According to DFT (PBE), AlBN2 in Cm (+0.5% biaxial strain in the (001) plane) has a distance from Al to its farthest first-shell neighbor of 2.154 angstrom and a (001) out-of-plane strain of -0.146 %.
According to DFT (r2SCAN), HfZrNb2O8 in P-4m2 (-3% isotropic strain within the (001) plane) (remark: doubtful) has a DOS within ~0.4 eV of EF of 0.540 states/eV per atom.
According to MACE-MPA-0 (machine-learned potential), KMo2S6 in Fd-3m has a heat of formation of -0.39 eV per atom.
At the DFT (PBE) level, Zr2N2ClBr in Pmm2 (remark: doubtful: it includes the strain energy of another functional's geometry) shows a heat of formation of -1.75 eV per atom.
At the DFT (PBEsol) level, Sc3NSe3 in P-62m (+3% uniaxial strain along [11-20]) shows a mean transverse strain ε_trans of -0.689 %.
At the DFT (PBEsol) level, ordered CdSe0.25Te0.75 in R3m (+1% isotropic strain within the (10-10) plane) shows a strain energy per atom of 1.095 meV/atom and a mean biaxial stress (tension positive) of 0.629 GPa.
According to GFN1-xTB (tight binding), CuAu-ordered GaAlAs2 in P-4m2 (+2% uniaxial strain along [001]) has a volume of 22.9 Å^3/atom.
According to DFT (PBEsol), CaY2CrO6 in R-3 (-1% isotropic strain within the (0001) plane) has a magnetization M of 0.20 Bohr magnetons per atom.
According to DFT (PBEsol), Mg2InAl3O8 in Cm ((100)-plane biaxial strain: -2.4%, cell clamped out of plane) has a conduction-band effective mass of 0.34 m0.
According to DFT (PBEsol), ordered Ge0.4Si0.6 in C2/m (+1% isotropic strain within the (001) plane) has a direction-averaged hole mass mh (harmonic mean) of 0.170 m0, a strain energy per atom of 2.207 meV/atom and a mean biaxial stress (tension positive) of 1.667 GPa.
According to WC, VNbAs2Cl2 in P2/m (+3% isotropic strain within the (010) plane) (remark: doubtful: the average over energy may be far from the value at the Fermi level itself, and can even change the other way) has a DOS within ~0.4 eV of EF of 0.445 states/eV per atom.
According to DFT (PBE), CuSnF6 in R-3 has a volume of 14.5 Å^3/atom. In experiments on it, the volume is 13.12 Å³/atom (diffraction).
At the DFT (PBEsol) level, V2CrTa3C6 in C2/m (+2.4% isotropic strain within the (100) plane) shows a volume of 10.2 Å^3/atom.
According to SCAN, HfFeGe in P-62m (-3% isotropic strain within the (10-10) plane) has a DOS within ~0.2 eV of EF of 0.558 states/eV per atom.
At the DFT (PBE) level, MnFe2Ge2 in Pbcm shows a heat of formation of -0.02 eV per atom.
According to Stillinger-Weber (force field), CdZnSeTe in P3m1 has a volume of 28.1 Å^3/atom.
According to PET-OMat-S (machine-learned potential), InGaPAs in Pmm2 has a bulk elastic modulus of 59 GPa.
At the MACE-MPA-0 (machine-learned potential) level, lead scandium niobate in Pmm2 (remark: without LO-TO splitting) shows a highest-frequency Γ mode without LO–TO splitting of 708 cm^-1.
At the SCAN level, NiSbTe4 in P2/m (-0.8% isotropic strain within the (010) plane) shows a DOS within ~0.2 eV of EF of 0.572 states/eV per atom.
At the SCAN level, ThPt2Si2 in P4/nmm ((001)-plane biaxial strain: -3%, cell clamped out of plane) shows a calculated VBM–CBM gap of 0.00 eV.
According to MACE-MPA-0 (machine-learned potential), Co7AuIn4 in P2/m has a lowest zone-center optical phonon frequency (negative if imaginary) of 54.39 cm^-1.
According to DFT (PBEsol), nickel in Cmcm has a volume of 10.9 Å^3/atom. In experiments on Ni (Fm-3m), the volume is 10.94 Å³/atom (diffraction).
At the DFT (LDA) level, Ta2VMn in P2/m (+2% biaxial strain in the (001) plane) shows a DOS within ~0.2 eV of EF of 0.913 states/eV per atom, an average Fermi velocity of 4.008 10⁵ m/s, a strain energy per atom of 10.70 meV/atom and a mean biaxial stress (tension positive) of 6.156 GPa.
According to DFT (PBE), Co3Te4 in Fd-3m has a DOS within ~0.4 eV of EF of 0.662 states/eV per atom.
According to PET-MAD-S 1.6 (machine-learned potential), hcp niobium has a volume of 18.7 Å^3/atom. In the lab, Nb (Im-3m) shows a volume of 17.98 Å³/atom (diffraction).
At the DFT (PBEsol) level, ordered ZnS0.5Se0.5 in P3m1 (-3.6% isotropic strain within the (0001) plane) shows a direction-averaged hole mass mh (harmonic mean) of 0.354 m0, a strain energy per atom of 26.79 meV/atom and a mean biaxial stress (tension positive) of -5.705 GPa.
At the AM05 level, Cu2InGaO4 in P-3m1 shows a bulk elastic modulus of 142 GPa.
At the DFT (PBE) level, magnesium silicon nitride in R3m ((0001)-plane biaxial strain: +3%, cell clamped out of plane) shows a lowest zone-center optical phonon frequency (negative if imaginary) of 212.3 cm^-1.
At the DFT (PBE) level, ZnAl6SnN8 in Pm (-1.5% uniaxial strain along [010]) shows a distance from Al to its farthest first-shell neighbor of 1.958 angstrom and a mean transverse strain ε_trans of 0.352 %.
According to DFT (PBEsol), Ti6InAlC2 in P4/mmm (under +2.25% shear between [001] and [100]) has a calculated VBM–CBM gap of 0.00 eV.
At the DFT (LDA) level, MgSiCSe in R3m (remark: doubtful: the gap is so narrow that the bands may be inverted) shows a direction-averaged hole mass mh (harmonic mean) of 0.452 m0.
According to PW91, CrBiMoSb3 in Pm (uniaxial strain ε = -1.2% along [100]) has a magnetization M of 0.80 Bohr magnetons per atom.